Simulation summary

At the PBE level, the (11-20) surface of Rh-Co compound RhCo (P-6m2) (8.0 Å film) shows a magnetic moment of 1.36 μ_B/atom.

According to PBEsol, the (110) surface of FePt2Ni (Pmmm) (4.3 Å film) has a magnetic moment of 1.16 μ_B/atom.

At the r2SCAN+rVV10 level, the (111) surface of L12 AlFe3 (4.2 Å film) shows a magnetic moment of 1.91 μ_B/atom.

At the LDA level, CsCl-type MnPd (remark: not the ground state) shows a magnetic moment of 2.14 μ_B/atom.

At the LDA level, the (11-20) surface of MnZnS2 (P3m1) (3.8 Å film) (remark: not the ground state) shows a magnetic moment of 1.25 μ_B/atom.

At the r2SCAN level, La4CuNiO8 (lanthanum copper nickel oxide) (Cmmm) shows a magnetic moment of 0.07 μ_B/atom.

At the vdW-DF-cx level, the (110) surface of CuAu-type NiPt (5.7 Å film) shows a magnetic moment of 0.56 μ_B/atom.

At the PBEsol level, a (001) film of CoFe (about 8 Å thick ({110} on the underlying cubic axes), with Ru for the outermost Fe) shows a magnetic moment of 1.84 μ_B/atom.

At the HSE06 level, La2ScTiO6 (lanthanum scandium titanium oxide) (I4/m) shows a magnetic moment of 0.10 μ_B/atom.

According to PBE, a (110)-oriented film of Li-Ag compound LiAg (about 11 Å thick, with Mn for the outermost Li) has a magnetic moment of 0.86 μ_B/atom.

According to LDA+U, Cr2F3Cl3 (R3) has a magnetic moment of 0.75 μ_B/atom.

According to PBEsol, Mn3NiTi2O8 (manganese nickel titanium oxide) (R-3m) (remark: not the ground state) has a magnetic moment of 1.18 μ_B/atom.

At the PBE level, MnGaGe (manganese gallium germanide) (P4/nmm) shows a magnetic moment of 0.62 μ_B/atom. Experimentally, it has a saturation moment per atom of 0.5533 μB (4.2 K, saturation magnetization).

At the r2SCAN level, the (11-20) surface of Ni-Fe compound NiFe (R-3m) (5.0 Å film) shows a magnetic moment of 1.88 μ_B/atom.

According to r2SCAN+rVV10, a (010) film of FeTe2 (about 9 Å thick, with Se for the outermost Te) has a magnetic moment of 0.49 μ_B/atom.

At the r2SCAN level, the (110) surface of Ru-Fe-Pb compound Ru2FePb (Fm-3m) (8.8 Å film) shows a magnetic moment of 1.18 μ_B/atom.

According to HSE06, the (010) surface of BaCuF4 (barium copper fluoride) (Cmc21) (7.1 Å film) (remark: doubtful) has a magnetic moment of 0.17 μ_B/atom.

At the LDA level, a free-standing 2D crystal of CoPd5I2 (cobalt palladium iodide) (I4/mmm) (2 layers) shows a magnetic moment of 0.49 μ_B/atom.

According to WC, a (110)-oriented film of Pt-Fe compound PtFe (about 8 Å thick, with Ru for the outermost Fe) has a magnetic moment of 0.87 μ_B/atom.

According to HSE06, the (110) surface of CrTaO4 (chromium tantalum oxide) (I41md) (7.0 Å film) has a magnetic moment of 0.50 μ_B/atom.

According to r2SCAN, a (010)-oriented film of CrAs (chromium arsenide) (about 7 Å thick, with Sb for the outermost As) has a magnetic moment of 1.55 μ_B/atom.

At the PBEsol level, the (110) surface of alpha-GdC2 (10.4 Å film) (remark: not the ground state) shows a magnetic moment of 2.31 μ_B/atom.

At the PBEsol level, a (110)-oriented film of TiFeSb (titanium iron antimonide) (about 8 Å thick, with Sc for the outermost Ti) shows a magnetic moment of 0.11 μ_B/atom.

According to PBEsol, KCrSbAsS7 (P1) has a magnetic moment of 0.27 μ_B/atom.

According to HSE03, a sheet of V2Cl2FBr3 has a magnetic moment of 0.50 μ_B/atom.

According to PBEsol, GdYN2 (gadolinium yttrium nitride) (P4/mmm) has a magnetic moment of 1.75 μ_B/atom.

At the PBEsol level, MnTe (manganese telluride) (Fm-3m) (remark: not the ground state) shows a magnetic moment of 2.11 μ_B/atom.

According to LDA (VWN), a (111)-oriented film of Fe (about 7 Å thick, with Co for the outermost Fe) has a magnetic moment of 2.23 μ_B/atom.

At the LDA level, the (100) surface of CoMnAs2 (Pmn21) (3.4 Å film) shows a magnetic moment of 0.54 μ_B/atom.

At the PBEsol level, TiTaO4 (Cmmm) shows a magnetic moment of 0.10 μ_B/atom.

At the HSE06 level, CrBr2 (chromium bromide) (C2/m) (remark: not the ground state) shows a magnetic moment of 1.33 μ_B/atom.

According to r2SCAN, the (010) surface of CrTaN2 (chromium tantalum nitride) (Cm) (6.2 Å film) (remark: not the ground state) has a magnetic moment of 0.53 μ_B/atom.